DFT results

V7O12 (space group P-1) | r²SCAN+U | calculated band gap 0.48 eV
orthorhombic PON (space group Ima2) | HSE06 hybrid DFT | calculated band gap 6.88 eV
tetragonal CdSiAs2 (space group P-4m2) | HSE06 hybrid DFT | calculated band gap 0.25 eV; vs experiment: CdSiAs2 (chalcopyrite, I-42d): band gap = 1.55 eV (298 K, direct)
Fr2GeH6 (space group P63mc) | HSE06 hybrid DFT | calculated band gap 3.58 eV
orthorhombic BaIn2Se4 (space group Cccm) | HSE06 hybrid DFT | calculated band gap 2.80 eV; vs experiment: BaIn2Se4 (Fddd): band gap = 2.62 eV (single crystal, 11 K, optical energy gap)
orthorhombic SrCuSF (space group Cmcm) | DD-r²SCANH with spin-orbit coupling | calculated band gap 2.68 eV; vs experiment: SrCuSF (P4/nmm): band gap = 3.1 eV
monoclinic Li17Sr2 (space group C2/m) | r2SCAN meta-GGA | calculated band gap 0.00 eV
orthorhombic HfPdAs (space group Pnma) | r2SCAN meta-GGA | calculated band gap 0.00 eV